Calculated properties

intermetallic Fe3PtPd2 (#123); EAM (force field); volume: 13.2 A^3/atom
TaMoSe2Te2 (#156), bismuth substitutional on molybdenum, 1 in 4; rev-vdW-DF2; DOS within ~0.4 eV of E_F: 0.634 states/eV per atom
Fe4CoNi3 (Cmmm), Pt substituting for Ni (site 3 of 3), 8.33% Pt; PBEsol; DOS within ~0.4 eV of E_F: 1.055 states/eV per atom; spin polarization ratio near the Fermi energy: -20.39 %; net spin magnetisation per cell: 53.56 μ_B; maximum spin magnetic moment on a single atom: 2.547 μ_B
Sc2Ge2S5 (#164), nanosheet, 1 layer; LDA; formation energy per atom: -1.26 eV atom⁻¹
SnSi2Ge3 (#156), bismuth substitutional on tin, 1 in 4; PBEsol; DOS within ~0.4 eV of E_F: 0.171 states/eV per atom
LiMg7 (P-6m2), (11-20) surface, 4.8 Å film; PBEsol; WF: 3.51 eV
TiGeSi (C2/c), (010) surface, 8.3 Å film; PBEsol; WF: 4.52 eV
InSe (indium monoselenide) (#160), nanosheet, 1 layer; LDA; conduction-band effective mass: 0.17 m_0
SiO2 (silica) (#33), (010)-oriented surface, 7.1 Å film; HSE06@PBE; calculated minimum direct energy gap: 5.560 eV; vs expt.: bulk SiO2 (P42/mnm): optical gap = 8.75 eV (single crystal, 290 K, optical absorption threshold)
Ga4PAsSb2 (Cm); PBEsol; arithmetic mean of the Voigt and Reuss shear moduli: 38.11 GPa; VRH Young's modulus: 95.00 GPa; Poisson's ratio ν_H in the Hill approximation: 0.246; H_V (empirical estimate): 5.754 GPa; aggregate compressional wave velocity V_P: 4.632 km s⁻¹
L11 NiCu; PBEsol; a-axis lattice constant: 2.470 Å; lattice constant c: 12.19 Å; mass density: 9.453 g/cm^3; average nearest-neighbor distance: 2.470 Å; shortest interatomic contact: 2.470 Å
CdZn3S4 (cadmium zinc sulfide) (#156), indium substitutional on cadmium, 1 in 4; HSEsol; calculated largest eigenvalue gap in the neighborhood of the Fermi level: 1.894 eV; calculated HOMO-LUMO gap: 0.000 eV; vs expt.: Cd0.25Zn0.75S (alloy, P63mc): band gap = 3.2 eV (film, optical absorption)
Si5GeN8 (Pm), neutral Ge-on-Si antisite (site 2 of 5), 42-atom cell, from the pure elements; r²SCAN+rVV10 (remark: doubtful: it includes the strain energy of another functional's geometry); formation enthalpy: 2.57 eV
Sn2Ge3Se2Te3 (Cm), (010) surface, 8.3 Å film; HSE06; E_vac − E_CBM: 3.78 eV
LaZn2InAs (P4/nmm), (100) surface, 4.7 Å film; PBE; surface energy σ: 0.51 J/m²
TiFe3N (titanium iron nitride) (#221); RPBE; total magnetic moment per atom: 0.29 μB per atom
AlTaO4 (I41md); PBE; formation energy per atom: -2.90 eV atom⁻¹
MoSn3S8 (molybdenum tin sulfide) (#166); PBE; DOS within ~0.4 eV of E_F: 0.477 states/eV per atom
BVCGe (R3m); PBE+D3(BJ); a-axis lattice constant: 2.726 Å; lattice constant c: 21.42 Å; mass density: 5.289 g/cm^3; average nearest-neighbor distance: 1.954 Å; avg. interlayer spacing: 7.141 Å
2H-aluminum phosphide, (10-10)-oriented surface, 13.4 Å film; PBEsol; average nearest-neighbor distance: 2.336 Å; geometric slab thickness excluding atomic radii: 11.58 Å; shortest interatomic contact: 2.257 Å
TaNbCN (Pmm2), Pb substituting for Nb, 1 in 8; r2SCAN; DOS within ~0.4 eV of E_F: 0.372 states/eV per atom
GeSiN2O (#8), aluminum substitutional on silicon, 1 in 6; PBE; calculated largest eigenvalue gap in the neighborhood of the Fermi level: 3.154 eV; calculated HOMO-LUMO gap: 0.000 eV
GaAlP2 (R3m), As substituting for P (next to 3 Al and 1 P), 1 in 14; r2SCAN; ΔE_sub: 0.30 eV
SnPtSe3S, sheet; WC (remark: doubtful: it includes the strain energy of another functional's geometry); formation energy per atom: -0.38 eV atom⁻¹
InSc2N3 (indium scandium nitride) (#156), (11-20)-oriented surface, 6.9 Å film; PBE; E_vac − E_CBM: 2.31 eV
GaAlPAs (Pmm2), neutral As-on-Al antisite (site 3 of 3), 24-atom cell, from the pure elements; SevenNet-l3i5 (machine-learned potential); formation enthalpy: 1.80 eV
intermetallic MnFe2Co (#99); PBE; formation energy per atom: 0.01 eV atom⁻¹
B6AsP2Sb3 (#157); HSE06 (remark: doubtful: it includes the strain energy of another functional's geometry); ΔH_mix relative to B2PSb (P3m1) and B2AsSb (P3m1): -4.655 meV per atom
Pb5S3Te2 (#166), (11-20)-oriented surface, 6.5 Å film; LDA (remark: doubtful: it includes the strain energy of another functional's geometry); surface energy σ: 0.65 J/m²
diamond-cubic germanium (#227), (111)-oriented surface, 16.6 Å film, hydrogen-capped; PBEsol; ionization energy: 4.36 eV
PbSnS2 (lead tin sulfide) (#38), neutral antisite tin on the sulfur sublattice (5-fold site), 24-atom cell, from the pure elements; PET-MAD-S 1.6 (machine-learned potential) (remark: doubtful: it includes the strain energy of another functional's geometry); formation enthalpy: 2.74 eV
PtTe (platinum telluride) (#166); PBEsol; DOS within ~0.2 eV of E_F: 0.460 states/eV per atom; mean Fermi velocity ⟨v_F⟩: 8.191 10⁵ m/s